Computed values

CaMgBe2Te4 (I-4)
functional: r2SCAN+rVV10
magnetic moment: 0.0 μB per atom

NaAg$_2$Y$_3$F$_{12}$ (P3)
functional: r2SCAN meta-GGA
formation energy: -3.6 eV per atom

CaMgInSiAs (P3m1)
functional: r2SCAN meta-GGA
volume: 24 Å³ per atom

Fe (Im-3m), no spin
functional: r2SCAN+rVV10
volume: 10 Å³ per atom
experiment: Fe (Im-3m): volume = 11.70 Å³/atom (8 K, diffraction)

PbSb2O6-type SrSb2O6 (P-31m), start: r²SCAN
functional: G0W0 from r2SCAN
least direct gap by G0W0 from r2SCAN: 5.95 eV
excess of the least direct gap over the band gap by G0W0 from r2SCAN: 0.27 eV

Zr$_2$Ga (P6$_3$/mmc)
functional: r2SCAN meta-GGA
formation energy: -0.5 eV per atom
experiment: Zr2Ga (I4/mcm): formation enthalpy = -160.2 kJ/mol (powder, high-temperature direct synthesis calorimetry)

Li$_4$Ag$_5$CuCd$_4$In$_{10}$S$_{24}$ (P-4), V$_{\mathrm{Cu}}^{×}$ center
functional: r2SCAN+rVV10
change of the net moment by a vacancy: 0.00 μB

ordered SnTe$_{0.25}$Se$_{1.75}$ (R3m)
functional: r2SCAN+rVV10
density: 5.82 g/cm³
energy above competing phases: 22 meV/atom
cohesive energy: 3.33 eV/atom

SiC (silicon carbide) (Pa-3)
functional: r2SCAN meta-GGA
shear modulus: 202 GPa
Young's modulus: 460 GPa
experiment: SiC (alpha, P63mc): Young's modulus = 448 GPa (293 K); SiC (α, P63mc): shear modulus = 191 GPa (ceramic, extrapolated to zero porosity)

Li$_2$MgZn$_4$TiS$_8$ (P-4)
functional: r2SCAN meta-GGA
formation energy: -1.2 eV per atom

CaTe (calcium telluride) (F-43m)
functional: r2SCAN meta-GGA
density: 3.14 g/cm³
energy above competing phases: 282 meV/atom
cohesive energy: 3.82 eV/atom
experiment: CaTe (B1, Fm-3m): density = 4.33 g/cm³; CaTe (Fm-3m): cohesive energy = 662 kJ/mol, or 3.43 eV per atom (heats of formation)

Cu$_5$AuGa$_2$Al$_4$O$_{12}$ (P2/m)
functional: r2SCAN meta-GGA
density: 6.35 g/cm³
energy above competing phases: 33 meV/atom

Li2CdGeO4 (Pmn21)
functional: HSE06 hybrid DFT
calculated band gap: 4.2 eV

Hf$_2$V$_2$Si$_3$ (P2$_1$/c), (101) surface
functional: r2SCAN meta-GGA
work function: 4.3 eV

MgAl$_6$SiAs$_8$ (P-42$_1$m)
functional: r2SCAN meta-GGA
volume: 23 Å³ per atom

CsRbWMo2Tc3Sb3Se3 (P21/m)
functional: r2SCAN+rVV10
density: 6.73 g/cm³

CaTa2O4 (Pbcm)
functional: HSE06 hybrid DFT
volume: 12 Å³ per atom

Cs$_2$La$_3$BiTe$_4$ (Immm)
functional: r2SCAN+rVV10
formation energy: -1.6 eV per atom

Cs$_3$P$_7$ (Cm)
functional: HSE06 hybrid DFT
calculated least direct gap: 2.96 eV
calculated band gap with spin-orbit coupling: 2.91 eV

LiGa2Te4 (R-3m), no spin
functional: r2SCAN+rVV10
density: 5.31 g/cm³
cohesive energy: 2.96 eV/atom
states at Fermi level: 0.408 per eV per atom

Sr$_2$InO$_3$Cl (P-42$_1$m)
functional: r2SCAN+rVV10
binding energy of a hydrogen-like donor: 42.13 meV
orbital radius of a hydrogen-like donor: 12.3 Å
static permittivity that screens a point charge: 14.1

Ca$_{16}$La$_7$BeSb$_8$O$_{48}$ (P1)
functional: r2SCANh
volume: 14 Å³ per atom

TaMo2Te5I (Pmmn)
functional: r2SCAN meta-GGA
bulk modulus: 27 GPa

Li$_3$FeAl$_2$O$_6$ (I-42d)
functional: r2SCAN+U
largest atomic moment: 3.79 μB
magnetisation: 0.00 T
lead of parallel spins over the best other order: -2 meV per magnetic atom

Sr2MgTaO5F (Cm), ion: Mn2+
functional: a hybrid's calculation of manganese's light (HSE06 ΔSCF on r2SCAN+U's structure, scaled to measurement)
energy of Mn²⁺'s emission: 1.63 eV

Au2Zr6N5 (R-3m), (0001) surface, slab: large
functional: r2SCAN meta-GGA
adsorption energy of F by r2SCAN: -0.17 eV

CoTi$_7$N$_8$ (Fm-3m), (100) surface
functional: r2SCAN meta-GGA
surface energy: 1.3 J/m²

CaNdAlO4 (Cmcm)
functional: r2SCAN meta-GGA
density: 5.57 g/cm³
energy above competing phases: 18 meV/atom
experiment: CaNdAlO4 (K2NiF4 type, I4/mmm): density = 5.52 g/cm³

ZnInAl4As5Te (Pmc21), carriers: holes
functional: HSE06 with spin-orbit coupling where it matters, at 300 K
density-of-states mass of the holes in HSE06: 0.47 mₑ

Ag$_2$BiCl$_2$F$_3$ (P-1), Pb$_{\mathrm{Bi}}$ center
functional: r2SCAN, against HSE06's band edges
remark: relaxed again to a c axis 7% shorter than its try's
dopant acceptor level above the valence-band top: 0.99 eV
defect's deepest level, from the nearer band edge: 0.99 eV

tetragonal Ba2CuMgO2SeF (P4/nmm)
functional: HSE06+D3
formation energy: -2.5 eV per atom

MgFe2O4 (P2/c)
functional: r2SCAN meta-GGA
bulk modulus: 183 GPa
experiment: MgFe2O4 (spinel, Fd-3m): bulk modulus = 170.5 GPa (300 K, powder XRD equation of state)